At the GGA-PBE level, ordered In₀.₅Ga₀.₅Te (I4/mcm) shows a mean atomic volume of 30.9 Å3/atom.

According to GGA-PBEsol, Cu (Fm-3m) has a mean atomic volume of 11.3 Å3/atom. As measured, it has a volume of 11.81 Å³/atom (diffraction).

At the GGA-PBE level, FeCoNi (Imm2) (+3% biaxial strain in the (001) plane) shows a mean atomic volume of 11.6 Å3/atom.

At the PBE+D3(BJ) level, ordered BiTe₀.₅Se₀.₅ (P3m1) shows a mean atomic volume of 31.1 Å3/atom.

At the GGA-PBE level, MnP₂FeO₆ (R3) shows a mean atomic volume of 15.7 Å3/atom.

According to r²SCAN, WSnS₄ (Imma) (+0.5% uniaxial strain along [010]) has a mean atomic volume of 23.0 Å3/atom.

According to GGA-PBEsol, PtPdSi₂ (P2₁/m) (+2.4% uniaxial strain along [001]) has a mean atomic volume of 14.8 Å3/atom.

According to GGA-PBEsol, TaRhIr₂ (P4/mmm) has a mean atomic volume of 14.5 Å3/atom.

According to GGA-PBE, Cu3SSe2 (Cmcm) has a mean atomic volume of 19.0 Å3/atom.

According to GGA-PBEsol, Sc4GaN5 (R-3m) has a mean atomic volume of 10.8 Å3/atom.

At the LDA level, GaAlNP (P3m1) (-1% biaxial strain in the (0001) plane) shows a mean atomic volume of 14.6 Å3/atom.

According to PET-OMAD-S (machine-learned potential), PdCuAuIn (F-43m) (at 5 GPa) has a mean atomic volume of 15.2 Å3/atom.

At the PET-MAD-S 1.6+D3(BJ) (machine-learned potential) level, MoW3S8 (Imm2) (-2% biaxial strain in the (010) plane) shows a mean atomic volume of 17.3 Å3/atom.

At the rev-vdW-DF2 level, SiSI₂ (C2/m) (remark: doubtful) shows a mean atomic volume of 32.0 Å3/atom.

At the MACE-MPA-0 (machine-learned potential) level, BiAs₃Se₂Te₄ (Imm2) shows a mean atomic volume of 27.7 Å3/atom.

According to optB88-vdW, Sb₂SSeTe (R3m) has a mean atomic volume of 29.4 Å3/atom.

At the TPSS level, NbAs (P6₃/mmc) shows a mean atomic volume of 17.6 Å3/atom. Measurements on NbAs (I41md) find a volume of 17.39 Å³/atom (diffraction).

At the LDA level, ordered Si₀.₅Ge₀.₂₅Sn₀.₂₅ (P3m1) (+0.75% uniaxial strain along [11-20]) shows a mean atomic volume of 23.6 Å3/atom.

At the GGA-PBEsol level, Ba3ZrTi2O9 (Cmm2) (+1.6% biaxial strain in the (100) plane) shows a mean atomic volume of 13.8 Å3/atom.

At the MACE-MPA-0+D3(BJ) (machine-learned potential) level, ordered Cd₀.₇₅Zn₀.₂₅S₀.₅Se₀.₅ (Cmm2) shows a mean atomic volume of 25.4 Å3/atom.

At the SevenNet-0 (machine-learned potential) level, HgSbSe₂ (R-3m) shows a mean atomic volume of 25.9 Å3/atom.

According to GGA-PBE, Pb₂O₃ (P2₁/c) (+3.6% uniaxial strain along [100]) has a mean atomic volume of 16.6 Å3/atom. As measured, unstrained Pb2O3 (P21/c) has a volume of 15.28 Å³/atom (diffraction).

At the PET-OMat-S (machine-learned potential) level, LaIrSi-type BaPtAs shows a mean atomic volume of 26.6 Å3/atom.

According to GGA-PBEsol, TaSnS₂ (P6₃/mmc) has a mean atomic volume of 20.4 Å3/atom. In experiments on TaSnS2 (P63/mmc), the volume is 20.49 Å³/atom (diffraction).

According to GGA-PBEsol, low cristobalite (SiO₂) (at 5 GPa) has a mean atomic volume of 11.8 Å3/atom. As measured, SiO2 (P41212) at ambient pressure has a volume of 14.40 Å³/atom (338 K, diffraction).

At the GGA-PBE level, cubic CsO₄Cl (F-43m) (+2.4% biaxial strain in the (111) plane) shows a mean atomic volume of 22.5 Å3/atom. Experiment gives unstrained CsO4Cl (F-43m) a volume of 21.01 Å³/atom (diffraction).

At the PET-MAD-S 1.6+D3(BJ) (machine-learned potential) level, HfPtS₄ (P2/m) (-2% biaxial strain in the (100) plane) shows a mean atomic volume of 20.1 Å3/atom.

At the PET-OMat-S (machine-learned potential) level, L12 ScPd₃ (Pm-3m) shows a mean atomic volume of 16.1 Å3/atom. In experiments on ScPd3 (Pm-3m), the volume is 15.50 Å³/atom (diffraction).

According to SevenNet-l3i5 (machine-learned potential), FeN (Fm-3m) (remark: not the ground state) has a mean atomic volume of 8.5 Å3/atom. Measurements on FeN (F-43m) find a volume of 9.99 Å³/atom (diffraction).

At the GFN1-xTB (tight binding) level, In3BP2As2 (Cm) shows a mean atomic volume of 22.8 Å3/atom.

According to SCAN, polar orthorhombic HfO₂ (Pca2₁) (+3% biaxial strain in the (001) plane) has a mean atomic volume of 11.4 Å3/atom. In the lab, unstrained HfO2 (P21/c) shows a volume of 11.53 Å³/atom (diffraction).

At the PBE+U level, Ba₆Cr₅O₁₅ (R32) shows a mean atomic volume of 15.1 Å3/atom.